HSE run on ordered LaAl₀.₂₅Ga₀.₇₅O₃ (space group P1̄) finished: V/N = 12 Å3/atom
LDA run on Sn₂ZrS₆ (space group P3̄1m) finished: V/N = 22 Å3/atom
LDA run on Ni₃V (space group Pmmn) finished: V/N = 10 Å3/atom [measured: Ni3V (I4/mmm): volume 11.31 Å³/atom (diffraction)]
SevenNet-l3i5 (machine-learned potential) run on Nb4MnFe3 (space group Im-3m) finished: V/N = 14 Å3/atom
r²SCAN run on V₂Ta₂C₃ (space group P1̄) finished: V/N = 11 Å3/atom
HSE run on Zn3Al5 (space group R-3m) finished: V/N = 16 Å3/atom
PET-OMat-S (machine-learned potential) run on InSrP (space group P4/nmm) finished: V/N = 30 Å3/atom
MACE-MPA-0 (machine-learned potential) run on Sc2Zr6SO (space group Fm-3m) finished: V/N = 21 Å3/atom
MACE-MPA-0 (machine-learned potential) run on Al₃AgTi (space group P3m1) finished: V/N = 18 Å3/atom
HSE06+D3 run on As₄O₂SeS₃ (space group Cm) finished: V/N = 20 Å3/atom
r2SCAN+rVV10 run on LaCN2F (space group P21/m) finished: V/N = 13 Å3/atom
SevenNet-0 (machine-learned potential) run on Sn₃InAg (space group C2/m) finished: V/N = 27 Å3/atom
GGA-PBEsol run on Ir₃S₂Te₄ (space group C2/m) finished: V/N = 21 Å3/atom
EAM (force field) run on Cu₂Ni₇ (space group P3̄1m) finished: V/N = 11 Å3/atom
AM05 run on Cu₂Li₃O₄ (space group C2/m) (remark: doubtful) finished: V/N = 10 Å3/atom [measured: volume 9.74 Å³/atom (diffraction)]
r2SCAN+D3(BJ) run on AuRb₂Cl (space group R3̄m) finished: V/N = 38 Å3/atom